Calculated properties

Crystal	Space group	System	Theory	Remark	Result	measured
NbVReMoB4	#38	+1% (100) biaxial strain	PBEsol	-	volume 10.1 Å³/atom	-
Pt3Rh3Al2	Pmmm	-	r2SCAN	-	N(E) within ~0.2 eV of EF 0.633 states/eV per atom	-
MnPt9Au2	#123	-	revTPSS	-	N(E) within ~0.4 eV of EF 0.916 states/eV per atom; spin polarisation in the vicinity of the Fermi level 5.28 %; maximum site-projected spin moment 3.816 Bohr magnetons	-
C10O10Re2	#15	-	HSE12s	-	theoretical energy gap 3.81 eV	-
Ru2B3	P63/mmc	-	r²SCAN+rVV10	-	volume 9.3 Å³/atom	volume 9.36 Å³/atom (diffraction)
Mn5CoIn6	#71	-	PBEsol	without LO-TO splitting	highest phonon wavenumber at q = 0 (without LO–TO splitting) 262 cm-1	-
CdSe	#194	optimized from the NiAs prototype	r²SCAN+D3(BJ)	-	unit-cell edge length a 3.996 Å; lattice constant c 6.632 Å; density ρ 6.931 g cm⁻³; average distance from each atom to its closest neighbor 2.841 Å; shortest distance between cadmium and a neighbouring atom 2.841 Å	CdSe (P63mc): density 5.74 g/cm³ (300 K)
Ba3BiO	#221	-	vdW-DF3-opt1	-	volume 31.4 Å³/atom	-
BeZn6Te7	#146	-	PET-OMAD-S (machine-learned potential)	without LO-TO splitting	highest phonon wavenumber at q = 0 (without LO–TO splitting) 438 cm-1	-
BaAgPO4	I-4	-	r2SCAN	-	volume 18.8 Å³/atom	-
tetragonal YC2	-	-1% uniaxial deformation along [110]	PBEsol	-	theoretical energy gap 0.00 eV	unstrained YC2 (CaC2 type (C11a), body-centred tetragonal, I4/mmm): band gap 0 eV (a metal, no gap)
Li3PSe4	#121	-	LDA	-	formation enthalpy -0.75 eV per atom	-
NiAg2CuSn4	#12	-	AM05	-	N(E) within ~0.2 eV of EF 0.358 states/eV per atom	-
NiCd3	#221	-	PBEsol	-	N(E) within ~0.2 eV of EF 0.422 states/eV per atom; mean magnitude of the group velocity on the Fermi surface 8.438 10⁵ m/s; Hill shear modulus 30.76 GPa; E_VRH 83.61 GPa; elastic modulus C11 120.8 GPa; elastic modulus C12 87.96 GPa	-
ilmenite-type LiNbO3	#148	+0.75% uniaxial deformation along [1-100]	QSGW	-	theoretical smallest direct gap 6.969 eV	unstrained LiNbO3 (R3c): smallest direct gap 4.0 eV (single crystal, 298 K, direct transition)
LuScO3	#160	-	LDA	doubtful: it includes the strain energy of another functional's geometry	formation enthalpy -3.82 eV per atom	-
V	Im-3m	+2.25% uniaxial strain along [111]	r2SCAN	-	volume 13.3 Å³/atom	unstrained V (Im-3m): volume 13.85 Å³/atom (300 K, diffraction)
Cu2TeBr6	#148	-	MACE-MPA-0+D3(BJ) (machine-learned potential)	-	frequency of the lowest Γ-point optical mode (negative values denote imaginary frequencies) 40.00 cm-1	-
Ca6SnSiNF	#216	-	r2SCAN	-	Hill shear modulus 45.02 GPa; E_VRH 105.1 GPa; elastic modulus C11 111.1 GPa; elastic modulus C12 23.54 GPa; elastic modulus C44 45.85 GPa	-
Mo2Ge3	#12	-	PET-OMat-S (machine-learned potential)	-	formation enthalpy 0.05 eV per atom	-
Ti4InSiC2	P-6m2	-	HSE12s	-	N(E) within ~0.2 eV of EF 0.298 states/eV per atom; Hill shear modulus 126.9 GPa; E_VRH 303.2 GPa; elastic modulus C11 340.8 GPa; elastic modulus C12 84.68 GPa; elastic modulus C13 79.11 GPa	-
Ga4Al4Te3SeS4	P3m1	-	TASK	-	theoretical smallest direct gap 1.947 eV	-
C5H4N2O3Te2	#2	-	rVV10	doubtful	lattice constant c 9.564 Å	-
Pb3In2Zn2P4	#164	-	PET-OMat-S (machine-learned potential)	-	formation enthalpy -0.06 eV per atom	-